{"compound": "rock-salt InP", "space_group": "Fm-3m", "system": "(001) surface, 8.3 Å film", "method": "MACE-MPA-0 (machine-learned potential)", "surface energy [J/m²]": 0.29, "measured": "InP (F-43m): surface energy = 0.86 J/m² (single crystal, (110) face, indentation bend fracture)"}
{"compound": "hexagonal LaCl3", "system": "neutral vacancy on the La sublattice (V_La), La-rich case, periodic cell with 24 atoms", "method": "r²SCAN+rVV10", "remark": "doubtful: it includes the strain energy of another functional's geometry", "formation energy E_f [eV]": 14.30}
{"compound": "NiSBr", "space_group": "Pmmn", "system": "sheet, 2 layers", "method": "DFT (LDA)", "work function Φ [eV]": 5.67}
{"compound": "HfSnO4", "space_group": "Cmmm, orthorhombic", "system": "neutral antisite Sn on the Hf sublattice (Sn_Hf), 24-atom simulation cell, with respect to the elemental phases", "method": "TPSS", "remark": "doubtful: it includes the strain energy of another functional's geometry", "formation energy E_f [eV]": 5.67}
{"compound": "zinc-blende ZnTe", "method": "PET-OMat-S (machine-learned potential)", "volume per atom [Å³/atom]": 29.5, "measured": "volume = 28.22 Å³/atom (diffraction)"}
{"compound": "In3P2Sb(100)", "space_group": "I-4m2, tetragonal", "system": "8.6 Å thin film", "method": "DFT-PBEsol", "surface energy [J/m²]": 0.53}
{"compound": "TiCrC2(11-20)", "space_group": "R-3m, rhombohedral", "system": "5.9 Å thin film", "method": "PET-OMat-S (machine-learned potential)", "surface energy [J/m²]": 2.47}
{"compound": "Ge3SiO8", "space_group": "P2/m, monoclinic", "system": "neutral antisite Si on the Ge sublattice (Si_Ge) (site 2 of 2), 48-atom simulation cell, with respect to the elemental phases", "method": "DFT-r2SCAN", "formation energy E_f [eV]": -3.05}
{"compound": "SiGe7", "space_group": "P-43m, cubic", "system": "Al on the Si site (Al_Si), 1 in every 4 substituted", "method": "DFT-PBE", "lattice parameter a [Å]": 5.738, "average bond length at the dopant site (4 nearest neighbors) [Å]": 2.490, "ΔV_atom/V_atom [%]": 0.553}
{"compound": "HfTiN2(110)", "space_group": "P4/mmm, tetragonal", "system": "10.9 Å thin film", "method": "DFT-PBE", "calculated energy gap [eV]": 0.00}
{"compound": "B31 NiSi(001)", "system": "8.2 Å thin film", "method": "vdW-DF-C09", "calculated energy gap [eV]": 0.00, "measured": "bulk NiSi (Pnma): band gap = 0 eV (metallic, no gap)"}
{"compound": "α-quartz SiO2(0001)", "system": "5.5 Å thin film", "method": "DFT-PBE", "remark": "doubtful: it includes the strain energy of another functional's geometry", "surface energy [J/m²]": 2.21, "measured": "SiO2 (quartz, P3121): mean surface energy = 0.78 J/m² (powder)"}
{"compound": "ZrMo2S6", "space_group": "Cm", "method": "PBE+D3(BJ)", "lattice parameter a [Å]": 5.706, "unit-cell edge length b [Å]": 9.890, "c-axis length [Å]": 6.125, "D_calc [g cm⁻³]": 4.805, "nearest-neighbor distance averaged over all atoms [Å]": 2.421, "average bond length from Zr to its 6 closest atoms [Å]": 2.544}
{"compound": "Sr2Sb2BiP", "space_group": "Imma, orthorhombic", "method": "DFT-r2SCAN", "volume per atom [Å³/atom]": 32.8}
{"compound": "L10 MnGa(110)", "space_group": "P4/mmm, tetragonal", "system": "9.6 Å thin film", "method": "SevenNet-0 (machine-learned potential)", "surface energy [J/m²]": 1.32}
{"compound": "CdZn3O4", "space_group": "Pm", "method": "MACE-MPA-0 (machine-learned potential)", "heat of formation [eV/atom]": -1.44}
{"compound": "Zn2SSe(010)", "space_group": "Pmc2_1, orthorhombic", "system": "20.2 Å thin film", "method": "DFT-PBEsol", "ionisation energy [eV]": 5.66}
{"compound": "AgS(010)", "space_group": "C2/c, monoclinic", "system": "6.4 Å thin film", "method": "DFT-PBEsol", "mean density of states in a window of roughly ±0.2 eV centred on EF [states/eV per atom]": 0.909}
{"compound": "karelianite (V2O3)", "method": "DFT-PBEsol", "volume per atom [Å³/atom]": 9.4, "measured": "volume = 9.88 Å³/atom (diffraction)"}
{"compound": "NiAuSn2(10-10)", "space_group": "P-3m1, trigonal", "system": "10.8 Å thin film", "method": "DFT-PBEsol", "mean density of states in a window of roughly ±0.2 eV centred on EF [states/eV per atom]": 0.610}
{"compound": "VReSi4(100)", "space_group": "C2/m, monoclinic", "system": "15.3 Å thin film", "method": "DFT-r2SCAN", "mean density of states in a window of roughly ±0.2 eV centred on EF [states/eV per atom]": 0.342}
{"compound": "rock-salt MgO", "system": "neutral vacancy on the O sublattice (V_O), 32 atoms per supercell", "method": "HSE06@PBE", "calculated largest spacing between adjacent energy levels near the Fermi level [eV]": 4.121, "calculated energy separation between the highest filled and lowest empty states [eV]": 4.121, "measured": "undoped MgO (rock-salt, Fm-3m): band gap = 7.8 eV (approximate)"}
{"compound": "In2PAs", "space_group": "P3m1, trigonal", "system": "Ge on the P site (Ge_P) (site 2 of 3), 1 in every 9 substituted", "method": "rSCAN", "calculated largest spacing between adjacent energy levels near the Fermi level [eV]": 0.417, "calculated energy separation between the highest filled and lowest empty states [eV]": 0.000}
{"compound": "monoclinic Ga2O3(100)", "system": "6.0 Å thin film", "method": "vdW-DF2", "remark": "doubtful: it includes the strain energy of another functional's geometry", "surface energy [J/m²]": 0.45}